First-principles data

At the r2SCANh level, W2InLiO8 (P2, #3) shows a V/N of 11.5 Å3/atom. Measurements on W2InLiO8 (C2/c) find a volume of 11.47 Å³/atom (293 K, diffraction).